Computed values

V2RhPt (space group P4/mmm) by HSE06 => average volume per atom 13.5 Å^3/atom
CoGe₂ (space group #136) by HSE06 => average volume per atom 16.2 Å^3/atom
In₂Se (space group #58), pressure: 2 GPa by PBEsol => average volume per atom 26.0 Å^3/atom
ScPd₂Ga₄ (space group #166) by HSE12s => average volume per atom 16.8 Å^3/atom
Pt₅Au (space group #65) by LAK => average volume per atom 16.5 Å^3/atom
Ru₂HfGe₂ (space group #139) by r²SCAN => average volume per atom 16.4 Å^3/atom
Mg₆BiSbN (space group #216), (001) plane strained biaxially by +3% by PET-OMat-S (machine-learned potential) => average volume per atom 20.7 Å^3/atom
γ-GaSe (space group #160), pressure: 1.5 GPa by PET-OMAD-S+D3(BJ) (machine-learned potential) => average volume per atom 22.0 Å^3/atom [experiment: GaSe (P63/mmc) at ambient pressure: volume 24.13 Å³/atom (diffraction)]
YAu₂Zn₅ (space group #71), (001) plane strained biaxially by -0.75% by PBEsol => average volume per atom 17.1 Å^3/atom
Rb₂FeSe₂ (space group #72) by PET-OMat-S (machine-learned potential) => average volume per atom 33.0 Å^3/atom
TaMnNi5Rh (space group Pmmm) by PBEsol => average volume per atom 11.8 Å^3/atom
BeMgGe₂P₄ (space group #82) by r²SCAN => average volume per atom 19.7 Å^3/atom
Mg2LiCd3Cu2 (space group C222) by vdW-DF-C09 => average volume per atom 16.9 Å^3/atom
IrGe (space group #14) by HSE12s => average volume per atom 14.8 Å^3/atom [experiment: IrGe (Pnma): volume 15.37 Å³/atom (diffraction)]
Na₂UF₈ (space group #139), (001) plane strained biaxially by +1.2% by PBEsol => average volume per atom 15.1 Å^3/atom
Sr₃Cu₂Zn₂Sb₄ (space group #164) by r²SCAN => average volume per atom 26.6 Å^3/atom
NbCu₇ (space group #225), (001) plane strained biaxially by -1.6% by SevenNet-0 (machine-learned potential) => average volume per atom 13.0 Å^3/atom
LuPtC₂ (space group #129) by PET-OMat-S (machine-learned potential) => average volume per atom 13.0 Å^3/atom
ordered Al₀.₈Ga₀.₂N (space group #119) by PBEsol => average volume per atom 10.7 Å^3/atom
Au₂In₂Sb (space group #164) by r²SCAN => average volume per atom 24.1 Å^3/atom
Y₃GaO₆ (space group #36), ε_[100] = +1.6%, uniaxial by PBEsol => average volume per atom 13.1 Å^3/atom
SrTl₂Se₂O₈ (space group #166) by HSE06 => average volume per atom 17.1 Å^3/atom
CdI2-type SiS2 (space group P-3m1) by r2SCAN+D3(BJ) => average volume per atom 18.1 Å^3/atom [experiment: SiS2 (I-42d): volume 21.34 Å³/atom (diffraction)]
PN₂F₅ (space group #1) by r2SCAN+D4 => average volume per atom 15.0 Å^3/atom